Benchmark for K2Li4UO6 (P-3m1)

Volume
- calculated, PBEsol+U+D3(BJ): 12.86 Å³/atom
- calculated, HSE: 13.62 Å³/atom
- calculated, the RPA on the volume (on PBEsol's orbitals): 13.63 Å³/atom
- calculated, GAM: 14.37 Å³/atom
- calculated, MACE-MPA-0 (machine-learned potential): 14.26 Å³/atom
- calculated, r²SCAN: 13.57 Å³/atom
- calculated, r²SCAN+D3(BJ)-ATM: 13.32 Å³/atom
- calculated, GGA-PBEsol: 13.48 Å³/atom
- expt.: 13.64 Å³/atom (diffraction)

Lattice constant a
- calculated, HSE: 6.038 Å
- expt.: 6.193 Å (diffraction)

Lattice constant c
- calculated, HSE: 5.608 Å
- expt.: 5.338 Å (diffraction)